DFT (PBEsol) predicts that InAlO3 [P63/mmc] (+0.75% biaxial strain in the (0001) plane) has a volume of 11.0 Å³/atom.
PET-OMAD-S (machine-learned potential) gives matlockite (ClFPb) [P4/nmm] a volume of 19.9 Å³/atom. Measurements on it find a volume of 20.40 Å³/atom (diffraction).
GFN1-xTB (tight binding) predicts that ordered Si0.5Sn0.5 [Pm-3m] (at 2 GPa) has a volume of 17.0 Å³/atom.
PET-OMAD-S (machine-learned potential) predicts that CN2NbW2 [P-6m2] (-1.6% biaxial strain in the (0001) plane) has a volume of 10.1 Å³/atom.